HSE06 gives the (100) surface of Cu2FeSnS4 [I-42m] (10.8 Å film) (remark: not the ground state) a magnetic moment of 0.5 μB per atom.
PBEsol gives the tetragonal Sc$_{4}$FeCo$_{3}$(100) surface [#139] (6.5 Å film) a magnetic moment of 0.2 μB per atom.
HISS gives the wolframite-type FeVO$_{4}$(001) surface [#13] (7.1 Å film) (remark: not the ground state) a magnetic moment of 0.8 μB per atom.
r2SCAN+rVV10 predicts that the triclinic CuTa$_{2}$O$_{6}$(100) surface [#2] (3.6 Å film) (remark: not the ground state) has a magnetic moment of 0.1 μB per atom.
rev-vdW-DF2+U predicts that rutile CrO$_{2}$ [#136] has a magnetic moment of 0.7 μB per atom. In experiments on it, the saturation moment per atom is 0.67 μB (rutile, 0 K).
r2SCAN+rVV10 gives monoclinic CoPt$_{3}$Ni$_{2}$ [#12] a magnetic moment of 0.8 μB per atom.
BEEF-vdW predicts that hexagonal ErNiAl [#189] has a magnetic moment of 0.9 μB per atom. As measured, ErNiAl (P-62m) has a saturation moment per atom of 2.47 μB (Fe2P type, extrapolated from fields up to 20 kOe).
SCAN+rVV10 predicts that rhombohedral Pd$_{2}$NiAu [#166] has a magnetic moment of 0.4 μB per atom.
PBEsol gives the tetragonal ScTiCo$_{2}$(110) surface [#123] (6.3 Å film) (remark: doubtful) a magnetic moment of 0.0 μB per atom.
HSE06 predicts that orthorhombic MnCr$_{2}$TeO$_{8}$ [#65] (remark: not the ground state) has a magnetic moment of 0.8 μB per atom.
PBEsol gives monoclinic Nb$_{2}$CrFe$_{2}$Ru [#12] a magnetic moment of 0.2 μB per atom.
HSE06 predicts that tetragonal UCuAs$_{2}$ [#129] has a magnetic moment of 0.6 μB per atom. In the lab, UCuAs2 (P4/nmm) shows a saturation moment per atom of 0.3175 μB (single crystal, magnetisation).
rev-vdW-DF2 gives the (001) surface of FeAs4 [C2/m] (4.6 Å film) a magnetic moment of 0.2 μB per atom.
PBEsol gives the tetragonal CaMnFeGe$_{2}$(100) surface [#119] (3.9 Å film) a magnetic moment of 1.0 μB per atom.
SOGGA predicts that FeCo2NiPd [P-1] has a magnetic moment of 1.4 μB per atom.
r2SCAN predicts that the tetragonal Ti$_{3}$Au$_{5}$(110) surface [#123] (9.6 Å film) (remark: doubtful) has a magnetic moment of 0.3 μB per atom.
optB88-vdW predicts that the tetragonal Fe$_{2}$Co$_{2}$Pd(101) surface [#139] (10.9 Å film) has a magnetic moment of 1.8 μB per atom.
HSE06 predicts that the tetragonal Ru$_{4}$FeGa$_{5}$(110) surface [#123] (6.3 Å film) has a magnetic moment of 0.4 μB per atom.
r2SCAN gives the (001) surface of Rh8Co [I4/mmm] (5.6 Å film) (remark: not the ground state; doubtful) a magnetic moment of 0.5 μB per atom.
MS-PBEl gives the (001) surface of Ti3Cr2N5 [Immm] (7.3 Å film) a magnetic moment of 0.6 μB per atom.
PBEsol predicts that monoclinic Mn$_{3}$Fe$_{9}$CoNi$_{2}$ [#8] (remark: doubtful) has a magnetic moment of 0.1 μB per atom.
HISS predicts that a film, in (110) orientation, of ZrCu$_{2}$In (about 9 Å thick, with Co for the outermost Cu) (remark: doubtful) has a magnetic moment of 0.4 μB per atom.
PBEsol predicts that the trigonal Li$_{2}$UN$_{2}$(11$\bar{2}$0) surface [#164] (3.4 Å film) has a magnetic moment of 0.4 μB per atom.
HSE06 predicts that the tetragonal YMnFeSi$_{2}$(100) surface [#119] (7.7 Å film) has a magnetic moment of 1.1 μB per atom.
HSE06 predicts that the D019 Co$_{3}$Pt(0001) surface [#194] (4.1 Å film) has a magnetic moment of 1.7 μB per atom.
r2SCAN+rVV10 gives FeNi5 [P4/mmm] a magnetic moment of 1.1 μB per atom.
PBEsol+SOC predicts that the (110) surface of Fe4GaAl5 [P4/mmm] (4.1 Å film) has a magnetic moment of 0.8 μB per atom.
HSE06 predicts that a film, in (100) orientation, of Hf$_{3}$Si (about 11 Å thick, with Ti for the outermost Hf) has a magnetic moment of 0.0 μB per atom.
r2SCAN gives rhombohedral V$_{3}$Cr$_{2}$Al$_{2}$ [#166] (remark: doubtful) a magnetic moment of 0.2 μB per atom.
HSE06 gives the orthorhombic RuIrCo$_{3}$(010) surface [#44] (5.3 Å film) a magnetic moment of 1.8 μB per atom.
r2SCAN gives a film, in (001) orientation, of ScTiIr (about 8 Å thick (on the ordered crystal's own axes), with Y for the outermost Sc) a magnetic moment of 0.2 μB per atom.
N12-SX gives scheelite-type NdAsO$_{4}$ a magnetic moment of 0.5 μB per atom.